{"formula": "hexagonal Co3Si (cobalt silicide)", "sg": "P63/mmc, #194", "case": "+3% uniaxial deformation along [1-100]", "xc": "DFT-r2SCAN", "unit-cell parameter a [Å]": 4.993, "c [Å]": 3.884, "density [g/cm^3]": 8.274, "average nearest-neighbor distance ⟨dNN⟩ [Å]": 2.410, "minimum first-shell coordination distance d_min of Co [Å]": 2.409, "longest Co bond length in the first coordination shell [Å]": 2.507, "experimental value": "unstrained Co3Si (P63/mmc): a = 4.98, c = 4.07 Å (powder)"}
{"formula": "orthorhombic LaMn2SiN", "sg": "Cmcm, #63", "case": "+1.5% uniaxial deformation along [100]", "xc": "DFT-r2SCAN", "unit-cell parameter a [Å]": 3.932, "unit cell dimension b [Å]": 11.37, "c [Å]": 7.230, "density [g/cm^3]": 5.978, "average nearest-neighbor distance ⟨dNN⟩ [Å]": 2.200, "minimum first-shell coordination distance d_min of N [Å]": 1.920}
{"formula": "trigonal Ca2PbCl6 (calcium lead chloride)", "sg": "P-31m, #162", "case": "P-31m atomic arrangement with 67% mixed pairs", "xc": "HSE06+D3", "unit-cell parameter a [Å]": 7.258, "c [Å]": 5.888, "density [g/cm^3]": 3.091, "average nearest-neighbor distance ⟨dNN⟩ [Å]": 2.773}
{"formula": "triclinic PdO2F5", "sg": "P1, #1", "xc": "r2SCAN+D3(BJ)", "unit-cell parameter a [Å]": 3.977, "c [Å]": 6.180, "density [g/cm^3]": 3.959, "average nearest-neighbor distance ⟨dNN⟩ [Å]": 1.730}